We ran DFT (PBE) on monoclinic Zn4Se3Te in Cm, no. 8 (+3% uniaxial strain along [010]) and found that its maximum first-shell bond length around tellurium is 2.653 Å and its strain averaged over the two transverse directions is -0.847 %.
When trigonal CoRh in P3m1, no. 156 (P3m1 order with 38% unlike pairs) is calculated with DFT (PBEsol), the magnetic moment is 1.0 μB/atom.
Experimentally, unstrained CoSi (P213) has a highest zone-centre phonon of 420 cm⁻¹ (single crystal, infrared reflectivity). We ran DFT (PBEsol) on B20 CoSi in P213 (+1.6% biaxial strain in the (111) plane) (remark: without LO-TO splitting) and found that its highest-frequency Γ mode without LO–TO splitting is 436 cm-1.
We ran PET-OMat-S (machine-learned potential) on Hg5S2Se2Te in Imm2 (+4.5% shear strain between [010] and [100]) and found that its energy difference ΔE with respect to the unstrained lattice is 1.579 meV per atom and its shear stress σs is 0.359 GPa.
When TiSnSi2O8 in P3 is calculated with DFT (PBE), the theoretical minimum direct band gap is 3.437 eV.
We ran TPSS on rhombohedral ScInO3 in R32, no. 155 (remark: doubtful) and found that its hole conductivity effective mass (directional harmonic mean) is 1.436 m_0.
We ran SCAN on a 2D slab of In4Se3S and found that its electron effective mass is 0.21 m_0.
When hexagonal GaInSSe in P-6m2, no. 187 is calculated with PBE+D3, the theoretical minimum direct band gap is 0.538 eV.
When tetragonal VBi2SbO8 in I-4, no. 82 is calculated with DFT (PBE), the cell volume per atom is 14 Å³/atom.
We ran DFT (PBE) on Ru3IrCo3 in P3m1 (-3% uniaxial strain along [0001], other dimensions held) (remark: doubtful) and found that its energy difference ΔE with respect to the unstrained lattice is 18.05 meV per atom.
When cuprite-type Ag2O is calculated with r2SCAN meta-GGA, the c11 is 84.08 GPa, the c12 is 82.74 GPa and the c44 is -0.69 GPa.
When Y2Sc2Al3N7 in R-3m (+3.6% biaxial strain in the (0001) plane, other dimensions held) is calculated with PET-OMat-S (machine-learned potential), the energy difference ΔE with respect to the unstrained lattice is 39.58 meV per atom and the average in-plane stress (tensile positive) is 14.84 GPa.